DFT results

A W atom occupying a Ta lattice site in GaTaO4 [I41md, No. 109] (sublattice concentration 1/8) was studied in HSE (remark: doubtful: the result may have an error that comes from the set-up or the analysis), where its largest single-site spin moment (m_max) equals 0.530 μB.

Within MACE-MPA-0 (machine-learned potential), the (100) face of VCo3Ni4 [I4/mmm, No. 139] (6.9 Å thin film) is found to have a surface energy of 2.53 J/m².

The (001) face of Mg6Ga5Al [Immm, No. 71] (6.4 Å thin film) was studied in SCAN+rVV10 (remark: doubtful), where its near-Fermi-level density of states (DOS, window half-width ≈ 0.2 eV) equals 0.360 states/eV per atom.

A neutral vacancy on the Hf sublattice in HfNi4Al3 [P4/mmm, No. 123] (32-atom supercell, referenced to the pure elements) was studied in MS0 (remark: doubtful: it includes the strain energy of another functional's geometry), where its ΔE_f equals 3.09 eV.

Within r2SCAN+SOC, the (110) face of MgIrRhAl [F-43m, No. 216] (8.5 Å thin film) (remark: doubtful: it includes the strain energy of another functional's geometry) is found to have a surface energy of 2.16 J/m².

A Ni atom occupying a Ga lattice site in wurtzite GaAs [P63mc, No. 186] (sublattice concentration 1/18) was studied in GGA-PBEsol (remark: doubtful), where its substitutional energy equals 1.35 eV.

Within HISS, the (110) face of ZrTiCoPd [P4mm, No. 99] (8.3 Å thin film) (remark: doubtful: it includes the strain energy of another functional's geometry) is found to have a surface energy of 1.76 J/m².

Within MS1, the (100) face of TlHgCl3 [Pnma, No. 62] (9.1 Å thin film) is found to have an ionization potential of 6.84 eV.

Ge substituting for Si in Mg3ZnSi2O8 [P-3m1] (1 in 6) was studied in PBEsol+D3 (remark: doubtful: it includes the strain energy of another functional's geometry), where its substitutional energy equals 3.53 eV.

Within r2SCAN+rVV10, a neutral vacancy on the Fe sublattice in Ba3NbFe2O9 [P-3m1, No. 164] (simulation box of 30 atoms) is found to have a cell spin magnetic moment of 10 μB and a largest single-site spin moment (m_max) of 3.051 μB.

Within GGA-PBEsol, a (001) film of ZrPdIn2 (about 10 Å thick (on the ordered crystal's own axes), with Tl for the outermost In) is found to have a near-Fermi-level density of states (DOS, window half-width ≈ 0.2 eV) of 0.585 states/eV per atom.

The (101) surface of Fr2PoCl4Br2 [I4/mmm] (12.4 Å film) was studied in GGA-PBEsol, where its surface energy equals 0.06 J/m².

Measurements on SrPb3 (Pm-3m) find a band gap of 0 eV (a metal, no gap). SrPb3 [Pm-3m, No. 221] was studied in OFR2, where its calculated bandgap energy equals 0.00 eV.

Within GGA-PBEsol, the (010) face of Sr3Ir2Ga4 [C2/m, No. 12] (8.9 Å thin film) is found to have a near-Fermi-level density of states (DOS, window half-width ≈ 0.2 eV) of 0.642 states/eV per atom.

Within r²SCAN, a neutral H interstitial in Mg3Pd2Ag3 [P-62m, No. 189] (simulation box of 24 atoms) is found to have a near-Fermi-level density of states (DOS, window half-width ≈ 0.4 eV) of 0.304 states/eV per atom.

Within PET-OMat-S (machine-learned potential), a Zn atom occupying an Al lattice site (site 1 of 2) in Al4Hf2ZrC6 [R-3m, No. 166] (sublattice concentration 1/16) is found to have a substitutional energy of 1.95 eV.

Within HSE, the (010) face of Ca2CrNbO6 [P21/c, No. 14] (8.2 Å thin film) (remark: not the ground state) is found to have an ionization potential of 5.94 eV.

Within GGA-PBEsol, a Pd atom occupying an Ag lattice site in NiAgCu2In2 [P3m1, No. 156] (sublattice concentration 1/6) is found to have a near-Fermi-level density of states (DOS, window half-width ≈ 0.4 eV) of 0.356 states/eV per atom.

The (110) face of V3Ag2 [I4/mmm, No. 139] (4.2 Å thin film) was studied in r2SCAN+SOC (remark: doubtful: it includes the strain energy of another functional's geometry), where its surface energy equals 1.75 J/m².

Ag2Sn2SiGeSe8 [C2] was studied in HSE (remark: doubtful: the cell and its end members may not have kept one structure), where its energy relative to the composition-weighted average of AgSnSiSe4 and AgSnGeSe4 in their I-4 forms equals 0.242 meV per atom.

Within r²SCAN, a Br atom occupying a C lattice site (4-fold site) in Al8C3N4 [R-3m, No. 166] (sublattice concentration 1/9) is found to have a substitutional energy of 3.95 eV.

Within sX-LDA, a (101) thin film of BaCaAsF (slab thickness of about 8 Å, indexed in the ordered cell, Ca atoms nearest the surface replaced with Cd) is found to have a calculated smallest direct gap of 1.640 eV.

Within r2SCAN+D3(BJ), P substituting for Se (next to 3 Cd and 1 Mg) in MgCd5S2Se4 [R3] (1 in 8) (remark: doubtful: it includes the strain energy of another functional's geometry) is found to have a substitutional energy of 2.59 eV.

Within DFT-LDA, a (001) film of InSe (about 9 Å thick, with Al for the outermost In) is found to have a near-Fermi-level density of states (DOS, window half-width ≈ 0.2 eV) of 0.511 states/eV per atom.